First-principles data

Fe3NiB2 (Fmm2), +2.4% shear strain between [100] and [010] / PBEsol / mean distance to the nearest neighbour 2.110 Å / shortest distance from B to its first shell of neighbours 2.082 Å / longest distance from B to its first shell of neighbours 2.150 Å
PbSi4CGe4 (R3m), 2 GPa / PBE+rVV10L / volume 20.4 Å³/atom
ordered HfSn0.5Si0.5O4 (Pm) / PET-OMat-S (machine-learned potential) / volume 11.5 Å³/atom
YScTa2O8 (C2) / r2SCAN (remark: doubtful) / mean electron effective mass 1.55 m_e
Pb2TiRuO6 (I4/m), -1.6% uniaxial strain along [001] / PBEsol / net magnetic moment 0.19 μB/atom
HgZnS2 (Cm) / SevenNet-l3i5 (machine-learned potential) / lowest optical phonon at the zone centre (negative if imaginary) 23.86 cm⁻¹
Sn3N4 (I-43d) / PET-OMAD-S+D3(BJ) (machine-learned potential) / bulk modulus 78 GPa; vs measured: Sn3N4 (γ, spinel, Fd-3m): bulk modulus 149 GPa (equation of state)
Ga3N2As (I-4m2), -4.5% biaxial strain parallel to (100) / AM05 / volume 13.8 Å³/atom
Al3NPAs (P3m1) / LDA / formation energy -0.58 eV/atom
PtSSe (P1) / r²SCAN+rVV10 / density of states within about 0.4 eV of the Fermi level 0.151 states/eV per atom
rock-salt CsBr (Fm-3m) / GW (G₀W₀@PBE) / calculated smallest direct gap 6.738 eV; vs measured: CsBr (Pm-3m): band gap 7.5 eV (mean value)
MgZn2O3 (Cm) / HSE06@PBE / calculated band gap 3.07 eV; vs measured: MgZn2O3 (alloy, P63mc): band gap 3.99 eV (film, optical transmission)
WSeO6 (P4mm) / revTPSS (remark: doubtful) / hole mass (harmonic mean over directions) 1.450 m_e
Ti3VO8 (Cmmm), initial structure: Cmmm, form 1 / r2SCAN (remark: doubtful: it includes the strain energy of another functional's geometry) / formation energy -3.16 eV/atom
marcasite-type OsP2 (Pnnm), uniaxial strain ∥ [010]: +1.6% / PBE / volume 15.1 Å³/atom; vs measured: unstrained OsP2 (Pnnm): volume 14.64 Å³/atom (diffraction)
Mg3GaAs (Pm-3m) / PBEsol / bulk modulus 39 GPa
NiFePBr, two-dimensional (2D) nanosheet, uniaxial strain εyy = -1.6%, y in-plane and ⊥ shortest lattice vector / PET-OMat-S (machine-learned potential) (remark: without LO-TO splitting) / highest zone-center phonon frequency 372 cm-1
rock-salt GaP / PBE / density 4.870 g/cm³ / mean distance to the nearest neighbour 2.580 Å / lattice constant a 5.159 Å / shortest distance from Ga to another atom 2.580 Å; vs measured: GaP (F-43m): density 4.1297 g/cm³ (single crystal, 300 K)
tetragonal PbTiO3 (P4mm) / r2SCAN / energy relative to the Pm-3m structure -21.30 meV/atom
HfSnGe2O8 (Cmm2) / MACE-MPA-0+D3(BJ) (machine-learned potential) / volume 10.9 Å³/atom
Sb2AsPO10 (C2), +1.5% uniaxial strain along [001], other dimensions held / PBE / calculated smallest direct gap 1.968 eV
CsBSe3 (P2_1/c), uniaxial strain ∥ [010]: -2% / PBEsol / calculated band gap 1.59 eV
HgPbSTe (R3m) / HSE03 / calculated smallest direct gap 0.559 eV
Pb3Hf2NbO9 (P4/mmm) / r2SCAN / volume 13.8 Å³/atom